ordered Ba0.5Ca0.5NbO3 (space group Amm2, #38); DFT (PBEsol); volume: 13.1 Å³/atom
magnesium cobalt germanide (MgCo6Ge6) (space group P6/mmm, #191), ε_[11-20] = +1.2%, uniaxial; PET-OMAD-S (machine-learned potential); volume: 12.7 Å³/atom; vs measured: unstrained MgCo6Ge6 (P6/mmm): volume = 13.27 Å³/atom (diffraction)
potassium hexachloroniobate(V) (space group F-43m, #216), +1.6% (001) biaxial strain; DFT-LDA; volume: 27.0 Å³/atom
zinc scandium oxide (ZnSc2O4) (space group Fd-3m, #227), +1% (001) biaxial strain; PET-OMAD-S (machine-learned potential); volume: 11.9 Å³/atom
LiAgNb2O6 (space group R3), +2.4% biaxial strain in the (0001) plane; DFT (PBE); volume: 13.1 Å³/atom
ordered Sc0.5Al0.5N (space group P3m1, #156); PBE+rVV10L; volume: 12.5 Å³/atom
Ta-Nb-Mo-Co compound Ta2NbMoCo8 (space group P3m1, #156), ε_[0001] = +1.6%, uniaxial; PET-OMat-S (machine-learned potential); volume: 12.6 Å³/atom
NaH2AlCO5 (space group Imma, #74), ε_[001] = -1%, uniaxial; DFT (PBEsol); volume: 9.7 Å³/atom; vs measured: unstrained NaH2AlCO5 (Imma): volume = 9.84 Å³/atom (diffraction)
bcc iron; PET-OMat-S (machine-learned potential); volume: 11.4 Å³/atom; vs measured: volume = 11.78 Å³/atom (diffraction)
CuAu-ordered Ga0.5Al0.5As; MACE-MPA-0 (machine-learned potential); volume: 23.6 Å³/atom
SrCaZr2O6 (space group Cmmm); DFT (PBE); volume: 13.8 Å³/atom
TiCoGe (space group P-62m), +0.8% biaxial strain in the (0001) plane; DFT (PBEsol); volume: 13.4 Å³/atom
GaSc5N6 (space group P-6m2), +3% uniaxial strain along [0001]; DFT-LDA; volume: 12.6 Å³/atom
r-BN (space group R3m); GFN1-xTB (tight binding); volume: 9.2 Å³/atom; vs measured: BN (F-43m): volume = 5.91 Å³/atom (diffraction)
ordered Zr0.5Ti0.5Si (space group Pmmm, #47), P = 12 GPa; DFT (PBE); volume: 15.0 Å³/atom
CsCl-type TaMo, +0.5% (111) biaxial strain; SevenNet-l3i5 (machine-learned potential); volume: 17.0 Å³/atom
tantalum tungsten sulfide (TaWS4) (space group P-6m2, #187); optB88-vdW; volume: 19.1 Å³/atom
ordered Sn0.625Ge0.375 (space group Cm, #8), Cm-ordered, unlike-pair fraction 62%; r2SCAN meta-GGA; volume: 30.4 Å³/atom
mercury copper arsenide (HgCuAs) (space group P4/nmm, #129), P = 3 GPa; r2SCAN meta-GGA; volume: 17.8 Å³/atom
InGaNSb (space group R3m, #160); r2SCAN meta-GGA; volume: 21.7 Å³/atom
tantalum metal (space group Im-3m, #229), +2% (001) biaxial strain; DFT (PBEsol); volume: 17.9 Å³/atom; vs measured: unstrained Ta (Im-3m): volume = 18.06 Å³/atom (diffraction)
Sr2IrO2S2 (space group I4/mmm, #139); DFT (PBEsol); volume: 17.2 Å³/atom
ordered Sn0.5Si0.5O2 (space group P2, #3), ε_[010] = +1.5%, uniaxial; DFT (PBE); volume: 15.6 Å³/atom
Pt-Au compound PtAu (space group Pm-3m, #221); DFT (PBE); volume: 16.9 Å³/atom
ordered Sn0.5Ge0.5Se0.5Te0.5 (space group Pm, #6); rev-vdW-DF2; volume: 27.9 Å³/atom
Al3NAs2 (space group P3m1, #156); SCAN; volume: 18.3 Å³/atom
HfSeS (space group P-3m1, #164); optB88-vdW; volume: 23.6 Å³/atom
monoclinic zirconium oxide, +3% (001) biaxial strain; DFT (PBEsol); volume: 12.0 Å³/atom; vs measured: unstrained ZrO2 (P21/c): volume = 11.72 Å³/atom (diffraction)
sodium hydroxide (space group R3m, #160); PBEsol+D3; volume: 9.5 Å³/atom; vs measured: NaOH (P21/m): volume = 10.98 Å³/atom (diffraction)
Sn3SiO8 (space group R-3); PET-OMat-S (machine-learned potential); volume: 10.4 Å³/atom
α-gallia, ε_[0001] = +2%, uniaxial; DFT-LDA; volume: 9.7 Å³/atom; vs measured: unstrained Ga2O3 (C2/m): volume = 10.44 Å³/atom (273 K, diffraction)
ordered W0.5Mo0.5 (space group Cmmm, #65), P = 6 GPa; DFT (PBEsol); volume: 15.3 Å³/atom